Simulation summary

PET-MAD-S 1.6 (machine-learned potential) predicts that In3GaSbAs3 [Pm] has a bulk modulus B of 19 GPa.

GLLB-SC gives ordered MgSe0.2Te0.8 [I-4m2] a calculated band gap of 4.26 eV.

HISS predicts that In2CuPd9 [P4/mmm] has a N(E) within ~0.4 eV of EF of 0.481 states/eV per atom.

vdW-DF-C09 predicts that the (10-10) surface of La3CoAl3Sn2 [P-62m] (12.8 Å film) (remark: doubtful: it includes the strain energy of another functional's geometry) has a surface energy per unit area of 1.15 J m⁻².

LDA gives W replacing Ti in tausonite (TiSrO3) (substitution level 1/8) (remark: doubtful: the moment doesn't fit the electron count, so bands are partly filled on this k-mesh) a M_tot per cell of 0.707 Bohr magnetons and a maximum site-projected spin moment of 0.203 Bohr magnetons.

PBEsol predicts that TmCsS2(11-20) [R-3m] (4.0 Å thick film) has a mean nearest-neighbour distance of 2.794 Å, a slab thickness d between the centres of the outermost atoms of 2.800 Å and a separation of the closest pair of atoms of 2.563 Å.

HSE06 gives a neutral Ir vacancy in IrYAsO [P4/nmm] (periodic cell with 32 atoms) a N(E) within ~0.4 eV of EF of 0.243 states/eV per atom.

DD-RSH-CAM predicts that a neutral S vacancy (site 1 of 3) in Zn6S3SeTe2 [Cm] (periodic cell with 24 atoms) has a calculated widest gap in the density of states around EF of 2.185 eV and a calculated energy separation between the highest filled and lowest empty states of 2.185 eV.

LDA gives a neutral Te vacancy (site 4 of 7) in ordered ZnSe0.125Te0.875 [P3m1] (periodic cell with 48 atoms) a calculated widest gap in the density of states around EF of 0.732 eV and a calculated energy separation between the highest filled and lowest empty states of 0.732 eV.

r²SCAN+D3(BJ) predicts that Ge substituting for Si in CrSiTe3 [R-3] (1 in 6) has a M_tot per cell of 18 Bohr magnetons and a maximum site-projected spin moment of 3.323 Bohr magnetons.

DSH predicts that Ni replacing Zn in hexagonal ZnTe [P6_3mc] (substitution level 1/18) (remark: doubtful) has a calculated widest gap in the density of states around EF of 2.468 eV and a calculated energy separation between the highest filled and lowest empty states of 2.468 eV. Measurements on ZnTe (P63mc) find a band gap of 2.3 eV (nanostructure, micro-photoluminescence of single nanowires at room temperature).

r2SCAN gives a neutral O vacancy (4-fold site) in NbBiBa2O6 [I4/m] (periodic cell with 40 atoms) a mean outward relaxation of the nearest neighbours around the defect of -0.134 Å and a maximum change in position of a host atom of 0.479 Å.

PBEsol gives AlNiP(110) [F-43m] (11.5 Å thick film) a vacuum work function of 4.48 eV.

r2SCAN gives C substituting for P in CaPS3 [P21/c] (1 in 8) a M_tot per cell of 1 Bohr magnetons and a maximum site-projected spin moment of 0.220 Bohr magnetons.

r2SCAN gives PtZr5 [Cmmm] an E_f of -0.35 eV/atom.

PBEsol gives Bi2MgSr2 [Cmc2_1] an E_f of -0.81 eV/atom.

N12 gives ZnAu8Hf2 [Immm] a N(E) within ~0.4 eV of EF of 0.337 states/eV per atom.

PET-OMat-S (machine-learned potential) predicts that V12MoWMn2 [I4/mmm] has a bulk modulus B of 198 GPa.

PBEsol predicts that Ca4AuSnN2 [Amm2] has a N(E) within ~0.2 eV of EF of 0.282 states/eV per atom, a G_VRH of 31.63 GPa, a VRH Young's modulus of 79.86 GPa, a Poisson's ratio from the Hill-averaged bulk and shear moduli of 0.262, a polycrystalline longitudinal elastic wave velocity vl of 4.370 km/s and an aggregate shear-wave velocity VS of 2.481 km/s.

PBEsol predicts that ScLaP2 [R-3m] has a N(E) within ~0.2 eV of EF of 0.148 states/eV per atom.

r2SCAN gives La replacing Ba in Sn2PbBaO6 [Pmm2] (substitution level 1/4) a lattice parameter a of 4.140 Å, a lattice parameter b of 8.252 Å, a cell length c of 4.138 Å, an average distance from the dopant site to its 12 nearest neighbors of 2.786 Å and a per-atom volume change ΔV/V0 of 1.508 %.

HSE12 gives a (100)-oriented film of SnHfSc (film thickness ca. 8 Å, Miller indices {110} in the underlying tetragonal lattice, Lu substitution at the outermost Sc positions) a vacuum work function of 4.00 eV.

PBEsol predicts that the (10-10) surface of Hf6Sn2Ge [P-62m] (6.5 Å film) has a vacuum work function of 4.13 eV.

r2SCAN gives a neutral Pd vacancy in In3Pd4Hf [I4/mmm] (periodic cell with 32 atoms) a mean outward relaxation of the nearest neighbours around the defect of -0.037 Å and a maximum change in position of a host atom of 0.100 Å.